Formula  Symmetry  Case  Method  Remark  Result  experimental value
RbAu<sub>2</sub>PTe<sub>4</sub>  I222, No. 23  -  PBEsol  -  formation energy -0.14 eV per atom  -
Ca2HgO3  R-3m  on the lattice of Cd2HgO3  HSE06  -  calculated smallest direct gap 3.932 eV  -
Sc-Rh-Pd compound Sc<sub>4</sub>RhPd<sub>3</sub>  P4/mmm, No. 123  -  LDA  doubtful  density of states within about 0.2 eV of the Fermi level 0.604 states/eV per atom  -
K<sub>2</sub>Na<sub>2</sub>GeO<sub>4</sub>  C2/m, No. 12  -  HSE06  -  calculated band gap 2.30 eV  -
Ca-Au-Ag compound CaAuAg  Imma, No. 74  -  r2SCAN+rVV10  -  volume 21.1 Å³ per atom  -
K2NaNbO4  I-4  -  MACE-MPA-0 (machine-learned potential)  -  formation energy -2.29 eV per atom  -
brookite TiO2  Pbca  -  N12  -  volume 10.6 Å³ per atom  volume = 10.72 Å³/atom (diffraction)
anti-ThCr2Si2-type La<sub>2</sub>BiO<sub>2</sub>  -  -  mBEEF  -  density of states within about 0.2 eV of the Fermi level 0.153 states/eV per atom  -
Ca<sub>3</sub>Tl<sub>3</sub>SeS<sub>2</sub>Cl<sub>3</sub>  Cm, No. 8  -2% uniaxial strain along [100]  HSE06  -  calculated band gap 3.20 eV  -
MgZnO2  P4/nmm  at 1.5 GPa  PBEsol  -  calculated smallest direct gap 3.038 eV  MgZnO2 (alloy, P63mc): band gap = 4.5 eV (film)
cobalt cadmium germanide Co<sub>2</sub>CdGe<sub>2</sub>  C2/m, No. 12  -  HISS  -  density of states within about 0.4 eV of the Fermi level 0.424 states/eV per atom  -
SrZnO2  R-3m  +2% biaxial strain in the (10-10) plane  PBEsol+U  -  lowest optical phonon at the zone centre (negative if imaginary) 111.0 cm⁻¹; mean electronic relative permittivity 3.368; long-wavelength refractive index (mean over directions) 1.835  -
3R graphite (C)  -  +1.12% shear strain between [1-100] and [11-20]  BEEF-vdW  -  energy relative to the unstrained cell 1.516 meV/atom; shear stress 4.505 GPa  -
Sc<sub>2</sub>GeO<sub>5</sub>  Cmc2<sub>1</sub>, No. 36  on the lattice of Sc2SiO5  rigid-ion Morse (force field)  without LO-TO splitting  highest zone-center phonon 1068 cm⁻¹  -
AgInAt<sub>4</sub>  I-4, No. 82  +0.8% biaxial strain in the (001) plane  TASK  -  calculated smallest direct gap 2.398 eV  -
rock-salt InN  Fm-3m, No. 225  -3% uniaxial strain along [110]  SevenNet-l3i5 (machine-learned potential)  -  volume 12.9 Å³ per atom  unstrained InN (P63mc): volume = 15.39 Å³/atom (diffraction)
GaAl3BAs5  R3m  -0.75% biaxial strain in the (0001) plane  HSE06  -  calculated smallest direct gap 1.026 eV; energy relative to the unstrained cell 1.314 meV/atom; mean in-plane stress, positive in tension -1.342 GPa  -
Hf<sub>2</sub>N<sub>2</sub>S  Immm, No. 71  -  PBEsol  -  lowest optical phonon at the zone centre (negative if imaginary) 93.79 cm⁻¹  -
CaLa2Zn  P4/mmm  -  PET-OMat-S (machine-learned potential)  -  volume 33.8 Å³ per atom  -
titanium tungsten indium carbide TiWInC  P-6m2, No. 187  -  LDA  -  density of states within about 0.2 eV of the Fermi level 0.472 states/eV per atom  -
Ti-Au compound Ti<sub>2</sub>Au  I4/mmm, No. 139  -  MS-B86bl  -  density of states within about 0.2 eV of the Fermi level 0.425 states/eV per atom; mean Fermi velocity 4.164 10⁵ m/s  -
Al<sub>6</sub>As<sub>5</sub>Sb  P3m1, No. 156  -  PBEsol  -  calculated smallest direct gap 0.608 eV  -
ordered AcLuTe<sub>1.5</sub>S<sub>1.5</sub>  Cm, No. 8  -  PBEsol  -  volume 28.3 Å³ per atom  -
TiV2CN2  I4mm  -  LDA  -  density of states within about 0.2 eV of the Fermi level 0.551 states/eV per atom  -